Simulation summary

Q: What does PET-OMAD-S (machine-learned potential) give for FeB-type hafnium monosilicide?
A: The volume is 16.7 Å³ per atom.
Experiment gives it a volume of 16.97 Å³/atom (diffraction).

Q: What does r2SCAN give for cubic francium cesium lead fluoride FrCsPb2F6 [Fm-3m] (-2.4% biaxial strain in the (111) plane)?
A: The volume is 22.3 Å³ per atom.

Task: estimate the LDA result for tetragonal ordered Mg0.5Hg0.5S [P-4m2].
Answer: volume 23.2 Å³ per atom

Q: What does SevenNet-0 (machine-learned potential) give for corundum-type V2O3 [R-3c] (+1.6% uniaxial strain along [0001])?
A: The volume is 10.8 Å³ per atom.
In the lab, unstrained V2O3 (R-3c) shows a volume of 9.88 Å³/atom (diffraction).

Q: What does PET-OMat-S (machine-learned potential) give for SrCa4CdSe6 [C2/m] (-1.2% biaxial strain in the (010) plane)?
A: The volume is 26.5 Å³ per atom.

Q: What does HSE06 give for cubic cesium thallium iridium chloride Cs2TlIrCl6 [Fm-3m]?
A: The volume is 31.6 Å³ per atom.

Q: What does PET-MAD-S 1.6 (machine-learned potential) give for Ga3Al3P2Sb4 [P3m1]?
A: The volume is 26.3 Å³ per atom.

Q: What does HSE06 give for orthorhombic tungsten manganese oxide WMnO4 [Cmmm]?
A: The volume is 11.7 Å³ per atom.
In the lab, WMnO4 (P2/c) shows a volume of 11.58 Å³/atom (diffraction).

Task: estimate the r2SCAN+rVV10 result for Heusler TaNi2Al (+1% biaxial strain in the (001) plane).
Answer: volume 13.1 Å³ per atom

Q: What does SevenNet-0+D3(BJ) (machine-learned potential) give for rhombohedral Ca2In4SO7 [R3m]?
A: The volume is 15.2 Å³ per atom.

Q: What does bond-order (force field) give for cadmoselite (cadmium(II) selenide) (-1% uniaxial strain along [1-100])?
A: The volume is 27.5 Å³ per atom.
Experiment gives unstrained CdSe (P63mc) a volume of 28.05 Å³/atom (diffraction).

Q: What does MS-PBEl give for hexagonal scandium gold germanide ScAuGe [P63mc]?
A: The volume is 18.6 Å³ per atom.
As measured, it has a volume of 18.34 Å³/atom (diffraction).

Q: What does PET-MAD-S 1.6 (machine-learned potential) give for cubic ordered Ba0.25Sr0.75O [Pm-3m] (at 2 GPa)?
A: The volume is 17.9 Å³ per atom.

Task: estimate the rVV10 result for trigonal V2MoS5Te [P3m1].
Answer: volume 19.3 Å³ per atom

Task: estimate the MACE-MPA-0 (machine-learned potential) result for orthorhombic calcium lead titanium oxide CaPbTi2O6 [Pmm2].
Answer: volume 13.8 Å³ per atom

Q: What does r2SCAN+D3(BJ)-ATM give for tetragonal ordered In0.6Al0.4As [I-4m2]?
A: The volume is 25.8 Å³ per atom.

Task: estimate the r2SCAN+rVV10 result for Ta3ZrW2C3 [P3m1].
Answer: volume 13.7 Å³ per atom

Task: estimate the SevenNet-l3i5 (machine-learned potential) result for orthorhombic magnesium lead tin telluride MgPb2Sn2Te5 [Imm2].
Answer: volume 32.8 Å³ per atom

Task: estimate the AM05 result for V5W4 [P-3m1].
Answer: volume 14.2 Å³ per atom

Q: What does CAM-B3LYP give for orthorhombic rubidium gold fluoride Rb2AuF [Cmcm]?
A: The volume is 31.8 Å³ per atom.

Task: estimate the PBEsol result for gamma-TaNO.
Answer: volume 13.4 Å³ per atom
In experiments on it, the volume is 13.51 Å³/atom (diffraction).

Task: estimate the r2SCAN result for cubic barium gold phosphide Ba2AuP [Fm-3m] (-0.75% biaxial strain in the (111) plane).
Answer: volume 30.4 Å³ per atom

Task: estimate the r2SCAN result for tetragonal tin carbide Sn2C [I-4m2].
Answer: volume 21.9 Å³ per atom

Task: estimate the PBEsol result for trigonal Al5BN6 [P31m] (+1% uniaxial strain along [0001]).
Answer: volume 9.7 Å³ per atom

Q: What does PBEsol give for monoclinic SnZn3TeSe3 [Pm]?
A: The volume is 25.7 Å³ per atom.

Q: What does HSE06 give for rhombohedral Cd2Zn4S5Se [R3m]?
A: The volume is 22.3 Å³ per atom.

Q: What does PBEsol give for tetragonal intermetallic TiTaCu [P4/nmm]?
A: The volume is 15.1 Å³ per atom.

Task: estimate the PBEsol result for B19 TiPt [Pmma] (-2% biaxial strain in the (001) plane).
Answer: volume 14.7 Å³ per atom
As measured, unstrained TiPt (Pm-3m) has a volume of 16.26 Å³/atom (diffraction).

Task: estimate the MACE-MPA-0 (machine-learned potential) result for PbHg2MgTe4 [I-4].
Answer: volume 39.5 Å³ per atom

Q: What does r2SCAN give for LiNbO3-type zinc metatitanate [R3c] (-1.6% uniaxial strain along [1-100])?
A: The volume is 10.2 Å³ per atom.

Task: estimate the HSE06 result for cubic AgTeF6 [Fm-3m] (+0.8% biaxial strain in the (111) plane).
Answer: volume 20.9 Å³ per atom

Task: estimate the PBEsol result for rhombohedral ordered Cd0.2Hg0.6Zn0.2S [R3m] (at 1 GPa).
Answer: volume 23.6 Å³ per atom